Ca2TeS (R-3m)
functional: r²SCAN
V/N: 27.5 Å³/atom

ThAuAs (P4/nmm)
functional: r2SCAN+rVV10
V/N: 24.2 Å³/atom

La6O8(O2) (P-1)
functional: r²SCAN
V/N: 16.9 Å³/atom

ThTe2 (P-3m1)
functional: PBEsol
V/N: 38.7 Å³/atom

PbAc2I2 (P-3m1)
functional: rev-vdW-DF2
V/N: 44.0 Å³/atom

YPt2Sn (P63/mmc)
functional: r²SCAN
V/N: 20.2 Å³/atom

Ra2BaZrO5 (P4/mmm)
functional: r²SCAN
V/N: 18.9 Å³/atom

α-Pb3V2O8 (C2)
functional: r²SCAN
V/N: 15.3 Å³/atom
observed: Pb3V2O8 (R-3m): volume 16.27 Å³/atom (diffraction)